Simulation summary

orthorhombic Cr1 F5 Ti1 (Immm, orthorhombic) by r2SCAN+rVV10 (remark: doubtful: it includes the strain energy of another functional's geometry) → heat of formation -3.21 eV/atom
Y4PtAl3 (Pmm2), -1.5% biaxial strain in the (010) plane by r²SCAN → density of states N(E) averaged over approximately EF ± 0.2 eV 0.719 states/eV per atom, energy difference ΔE with respect to the unstrained lattice 3.851 meV atom⁻¹, mean in-plane normal stress in the tension-positive convention -1.767 GPa
CsVAs2O7 (C2), +4.5% biaxial strain in the (010) plane by HSE06 → magnetic moment per atom 0.18 Bohr magnetons per atom
orthorhombic Nb5 Pb1 (Cmmm, orthorhombic), (010) plane strained biaxially by +1% by HSE06 → calculated band gap 0.00 eV
rhombohedral B1 Be2 F2 K1 O3 (R32, rhombohedral) by r²SCAN → calculated band gap 6.98 eV [measured: optical gap = 8.43 eV (UV absorption edge)]
orthorhombic C1 N6 O1 (Pnma, orthorhombic), external pressure of 3 GPa by HSE06+D3(BJ) → calculated direct gap Eg,dir 4.637 eV, median of the energy distribution of optical transitions 7.745 eV
monoclinic In1 N5 Sc2 Y2 (C2/m, monoclinic) by r²SCAN → heat of formation -1.64 eV/atom
Au3Cu2 (R-3m), on the lattice of Pt3Cu2 by HSE12 → density of states N(E) averaged over approximately EF ± 0.2 eV 0.209 states/eV per atom
orthorhombic C1 Li1 N1 (Pnma, orthorhombic) by HSE06 → maximum first-shell bond length around lithium 2.150 Å
orthorhombic Ag2 Ca1 (Imma, orthorhombic) by r²SCAN → cell volume per atom 23.1 Å^3/atom [measured: volume = 23.05 Å³/atom (diffraction)]
orthorhombic Al2 B2 Mn3 (Cmmm, orthorhombic), in the ferromagnetic phase by HISS → calculated band gap 0.00 eV
triclinic La1 Nb1 O6 Sr1 Zn1 (P1, triclinic), at the lattice parameters of BaLaZnNbO6 by GW (G₀W₀@r2SCAN) → calculated direct gap Eg,dir 5.383 eV
Fe7Mo6 (R-3m) by LDA → magnetic moment per atom 0.27 Bohr magnetons per atom
tetragonal Au1 Fe2 Y3 (P4/mmm, tetragonal) by PBEsol (remark: doubtful: the cell's symmetry or starting geometry may have kept it from a lower structure) → magnetic moment per atom 0.59 Bohr magnetons per atom
orthorhombic ordered Si0.5Ge0.5 (Pmma, orthorhombic) by HSE06 → cell volume per atom 21.3 Å^3/atom
rhombohedral Au1 Ni2 Sn4 (R-3m, rhombohedral), (11-20) plane strained biaxially by +2.4% by PBEsol → density of states N(E) averaged over approximately EF ± 0.2 eV 0.400 states/eV per atom, energy difference ΔE with respect to the unstrained lattice 10.82 meV atom⁻¹, mean in-plane normal stress in the tension-positive convention 3.473 GPa
monoclinic Bi1 S1 Sc4 Se1 Te1 (P2/m, monoclinic) by PBEsol → density of states N(E) averaged over approximately EF ± 0.2 eV 0.480 states/eV per atom
triclinic ordered CrSb0.25P1.75 (P1, triclinic), external pressure of 20 GPa by PBEsol → cell volume per atom 12.0 Å^3/atom
SiO2 (P21/c), -0.75% biaxial strain in the (100) plane by r²SCAN (remark: doubtful; without LO-TO splitting) → highest optical phonon frequency at Γ 1270 cm⁻¹ [measured: unstrained SiO2 (rutile (stishovite), P42/mnm): highest zone-centre phonon = 967 cm⁻¹ (Raman scattering)]
rhombohedral Mg1 Pb2 S5 Sn2 (R3m, rhombohedral), external pressure of 8 GPa by r²SCAN → density of states N(E) averaged over approximately EF ± 0.2 eV 0.038 states/eV per atom
scheelite-type HfGeO4, (110) plane strained biaxially by -1.2% by HSE06 → lowest photon energy hν with α ≥ 10 μm⁻¹ 6.630 eV, optical reflectance for 589 nm light 10.96 %, real refractive index (589 nm) 1.990, extinction coefficient at 589 nm 0.000, real refractive index (193 nm) 2.497, extinction coefficient at 193 nm 0.020
cubic F3 In1 (Pm-3m, cubic) by PBEsol → total (electronic + ionic) dielectric constant 6.0
tetragonal Cr8 Hf2 Ta1 V1 (P-4m2, tetragonal) by PBEsol → calculated band gap 0.00 eV
trigonal C4 Nb6 Ta1 W1 (P3m1, trigonal) by PET-OMAD-S (machine-learned potential) → heat of formation -0.50 eV/atom
tetragonal Au1 V1 (P4/mmm, tetragonal), -1.5% [001] uniaxial strain by PBEsol+DMFT → largest local d moment surviving at long times in the paramagnet 1.250 μB, instantaneous d-shell moment (maximum over sites) 2.313 μB, mass enhancement m*/m 2.208
Sc2NiPd (P4/mmm) by r²SCAN → density of states N(E) averaged over approximately EF ± 0.4 eV 0.654 states/eV per atom
hexagonal At2 Pb1 (P6_3mc, hexagonal) by HSE06 → calculated direct gap Eg,dir 2.154 eV
monoclinic As2 Ba2 O7 (C2/m, monoclinic) by PBEsol (remark: doubtful) → directional harmonic mean hole mass ⟨1/mh*⟩⁻¹ 3.093 mₑ
rhombohedral Al6 As5 P1 (R3, rhombohedral) by PBEsol → Debye temperature from elastic constants 392.4 K
Cd4ZnO5 (R3m), at 8 GPa by r²SCAN → relative change in volume ΔV/V0 -6.283 %
rhombohedral As4 Ga3 In5 P4 (R3m, rhombohedral) by PET-MAD-S 1.6 (machine-learned potential) → lowest zone-centre optic mode frequency (negative when imaginary) 26.85 cm⁻¹
monoclinic Be1 S3 Se1 Zn3 (Cm, monoclinic) by r²SCAN (remark: without LO-TO splitting) → highest optical phonon frequency at Γ 517 cm⁻¹